DFT results

According to r²SCAN+rVV10, AgTaSb2S6 in P21/c has a V/N of 23.4 Å3/atom. At the r²SCAN+U level, MoPO4 in Imma shows a density ρ of 3.87 g/cm^3 and a decomposition energy (negative if stable) of 24 meV/atom. At the r²SCAN+rVV10 level, hexagonal BiHg3TeS3Br in P6_3mc, #186 shows a formation energy per atom of -0.32 eV per atom. According to G₀W₀@HSE06 with spin-orbit coupling, orthorhombic HfPdGe in Pnma, #62 (start: HSE06) has a class margin from G₀W₀ quasiparticle energies of 1.32 eV, an E_inv (G0W0, negative for inverted bands) of -2.03 eV and a lasting inversion energy E_inv at the G_0W_0 level of -1.32 eV. At the DFT (r2SCAN) level, hexagonal MgV2S3 in P6_3/mmc, #194 shows a highest magnetic moment on any atom of 2.30 Bohr magnetons, a μ_0M_s of 0.00 T and an energy of the lowest non-ferromagnetic order relative to the ferromagnetic state of -232 meV per magnetic atom. According to DFT (r2SCAN), a (21-31) slab of rhombohedral Ti3V2Os3 in R-3m, #166 has a surface energy γ of 3.11 J/m². According to DFT (r2SCAN), low-temperature phase MnBi in P63/mmc has a highest magnetic moment on any atom of 4.13 Bohr magnetons, a μ_0M_s of 0.95 T, an absolute DOS spin polarization at E_F of 24 % and an energy of the lowest non-ferromagnetic order relative to the ferromagnetic state of 98 meV per magnetic atom. As measured, MnBi (P63/mmc) has an ordered moment of 3.5 μB (single crystal, for Mn, 300 K, single-crystal neutron diffraction) and a saturation magnetisation of 0.855 T (NiAs type, 0 K). According to DFT (r2SCAN), monoclinic BaZnAs2O5 in C2/c, #15 has a magnetic moment of 0.00 μ_B/atom. At the DFT (r2SCAN) level, Mg4Nb2O9 in P-3c1 (gap: HSE06, wavelength: 589, thickness: 500) shows a calculated Kane energy parameter of the lowest vertical band-to-band transition of 0.83 eV. According to DFT (r2SCAN), VWSn2 in Cmmm has a highest magnetic moment on any atom of 1.11 Bohr magnetons, a μ_0M_s of 0.00 T, an absolute DOS spin polarization at E_F of 0.00 % and an energy of the lowest non-ferromagnetic order relative to the ferromagnetic state of -7 meV per magnetic atom. According to DFT (r2SCAN), Y7B in C2/m (remark: the magnetic order is undecided) has a magnetic moment of 0.48 μ_B/atom. At the optB86b-vdW level, orthorhombic As2TeS2 in Cmc2_1, #36 shows a density ρ of 4.25 g/cm^3 and a decomposition energy (negative if stable) of 59 meV/atom. According to r²SCAN+U, tetragonal SrCuCrF6 in I4/mmm, #139 has a highest magnetic moment on any atom of 2.72 Bohr magnetons, a μ_0M_s of 0.27 T, an absolute DOS spin polarization at E_F of 100 % and an energy of the lowest non-ferromagnetic order relative to the ferromagnetic state of 4 meV per magnetic atom. At the HSEsol level, orthorhombic Na4Li7Cu3SiTe9 in C222_1, #20 shows a V/N of 23.6 Å3/atom. At the PBEsol+DMFT at 600 K with a fixed double counting level, triclinic VMn4FeC2 in P-1, #2 (double counting: fixed, bands: pbesol, kelvin: 600) shows a magnetic-ion contribution to the states at the poorer edge of the DMFT gap (0 if there is no gap or a wide band sets it) of 0.00 %. According to DFT (r2SCAN), tetragonal ZrVZn in P4/nmm, #129 has a V/N of 16.8 Å3/atom.